| Formula | Space group | Case | Functional | Remark | Result | measured |
|---|---|---|---|---|---|---|
| V$_{9}$TlGe$_{2}$ | Pmmm | - | PBE | - | maximum spin magnetic moment on a single atom 0.000 μB | - |
| cubic perovskite PbSnO3 | Pm-3m | - | GW (G0W0@PBE) | - | calculated band gap 2.6 eV | PbSnO3 (Fd-3m): band gap = 2.8 eV (powder, UV-vis diffuse reflectance) |
| Sr$_{3}$HfTiO$_{7}$ | I4mm | +1.2% strain applied along the [100] axis | PET-OMAD-S (machine-learned potential) | - | volume per atom 14 A^3/atom | - |
| Li$_{4}$Fe$_{3}$NiO$_{8}$ | R$\bar{3}$m | -1.2% equibiaxial strain in (0001) | PBEsol | doubtful | magnetization M 0.3 Bohr magnetons per atom | - |
| BiRuO$_{3}$ | P4mm | - | WC | - | DOS within ~0.2 eV of E$_{F}$ 0.510 states/eV per atom | - |
| NbMn2Al | Fm-3m | spins alternating (111) planes | PBE | - | volume per atom 13 A^3/atom | - |
| ordered InP$_{0.5}$As$_{0.25}$Sb$_{0.25}$ | P$\bar{4}$m2 | at a pressure of 4 GPa | PBE+D4 | - | lowest optical phonon frequency at Γ (imaginary shown as negative) 39.39 cm^-1 | - |
| ordered Sn$_{0.25}$Ge$_{0.25}$Si$_{0.5}$O$_{2}$ | C2 | -1% equibiaxial strain in (010) | r2SCAN | - | volume per atom 15 A^3/atom | - |
| NiIn$_{2}$O$_{4}$ spinel | - | - | HSEsol | - | calculated band gap 0.0 eV | - |
| LaIrP | I4$_{1}$md | -1.5% equibiaxial strain in (110) | r2SCAN | - | DOS within ~0.2 eV of E$_{F}$ 0.616 states/eV per atom; ΔE vs. the undeformed cell 6.613 meV atom⁻¹; avg. in-plane stress (+ = tension) -3.395 GPa | - |
| ordered LiAl$_{0.25}$Ga$_{0.75}$O$_{2}$ | P$\bar{3}$m1 | - | MACE-MPA-0 (machine-learned potential) | without LO-TO splitting | highest-frequency Γ mode without LO–TO splitting 884 cm^-1 | - |
| ScYAl$_{2}$O$_{6}$ | P$\bar{3}$m1 | - | r2SCAN | - | effective mass of electrons 0.44 m_e | - |
| ordered Sn$_{0.25}$Ge$_{0.375}$Si$_{0.375}$ | Pm | -1.2% equibiaxial strain in (001) | PBE | - | calculated band gap 0.0 eV | - |
| LiLa$_{2}$FeO$_{6}$ | R$\bar{3}$ | +1.2% equibiaxial strain in (0001) | CHGNet 0.3.0 (machine-learned potential) | - | ΔE vs. the undeformed cell 1.573 meV atom⁻¹; avg. in-plane stress (+ = tension) 1.754 GPa | - |
| Cd$_{2}$Ta$_{2}$O$_{7}$ | Fd$\bar{3}$m | +2.25% shear deformation between [001] and [110] | HSE06@PBE | - | calculated lowest direct bandgap 4.093 eV | - |
| GeSnO$_{3}$ | Amm2 | - | MACE-MPA-0 (machine-learned potential) | - | formation enthalpy -1.4 eV/atom | - |
| Al4Ga3As7 | R3m | +1.5% shear strain between [1-100] and [0001] | PBE | - | mean distance to the closest neighbouring atom 2.480 Å; smallest first-neighbour distance of aluminum 2.477 Å; longest Al bond length in the first coordination shell 2.487 Å | - |
| Ni2PdIrGe4 | Pm, No. 6 | - | LDA | - | mass density 10.38 g cm⁻³; mean distance to the closest neighbouring atom 2.368 Å; length of lattice vector a 5.371 Å; unit-cell parameter b 3.499 Å; c-axis lattice parameter 6.014 Å; lattice angle β of the conventional cell 90.20 degrees | - |
| HfGeO4 | I41/a | - | PBEsol | - | lowest optical phonon frequency at Γ (imaginary shown as negative) 139.9 cm^-1 | - |
| In$_{5}$AlSb$_{6}$ | Cm | - | PBE | - | volume per atom 35 A^3/atom | - |
| NaCuSe | P4/nmm | -2.4% strain applied along the [110] axis | RPBE | without LO-TO splitting | highest-frequency Γ mode without LO–TO splitting 194 cm^-1 | - |
| Li$_{2}$PbWO$_{6}$ | P4/m | - | PBEsol | without LO-TO splitting | highest-frequency Γ mode without LO–TO splitting 866 cm^-1 | - |
| Hf3TiO8 | Pmm2 | - | WC | doubtful: it includes the strain energy of another functional's geometry | formation enthalpy -3.5 eV/atom | - |
| LiCuF$_{2}$ | P4/mmm | - | PBEsol+D3(BJ) | doubtful: it relaxed to a cell whose proportions differ from the given one's by over 8% | DOS within ~0.2 eV of E$_{F}$ 0.197 states/eV per atom; Fermi velocity averaged over the Fermi surface 2.055 10⁵ m/s | - |
| Cs2BrI | P4/mmm | - | MACE-MPA-0 (machine-learned potential) | - | C$_{44}$ 3.48 GPa | - |
| WTeMo$_{2}$O$_{12}$ | P4 | -0.75% equibiaxial strain in (100) | r2SCAN | doubtful | directionally averaged hole effective mass (harmonic mean) 1.806 m_e | - |
| YAl$_{2}$GaN$_{4}$ | Cmmm | +1.5% equibiaxial strain in (010) | PET-OMAD-S (machine-learned potential) | - | volume per atom 10 A^3/atom | - |
| Cs$_{2}$ZrBr$_{3}$I$_{3}$ | R3m | +3% equibiaxial strain in (0001) | r2SCAN | - | length of lattice vector a 8.408 Å; c-axis lattice parameter 19.34 Å; mass density 4.112 g cm⁻³; mean distance to the closest neighbouring atom 3.022 Å; smallest first-neighbour distance of iodine 2.901 Å; longest I bond length in the first coordination shell 2.901 Å | - |
| Mn3GaN | P4/mmm | +3% biaxial strain in the (001) plane | MACE-MPA-0 (machine-learned potential) | not the ground state | volume per atom 11 A^3/atom | unstrained Mn3GaN (Pm-3m): volume = 11.85 Å³/atom (diffraction) |
| ordered Mg$_{0.5}$Zn$_{0.5}$O | P3m1 | - | PBE | - | directionally averaged hole effective mass (harmonic mean) 0.896 m_e | - |
| ordered Hg$_{0.25}$Zn$_{0.75}$S$_{0.5}$Te$_{0.5}$ | P3m1 | - | PET-OMat-S (machine-learned potential) | - | formation enthalpy -0.4 eV/atom | - |
| ordered Sn$_{0.625}$Ge$_{0.375}$O | Cm | at a pressure of 1 GPa | rev-vdW-DF2 | - | effective mass of electrons 0.38 m_e | - |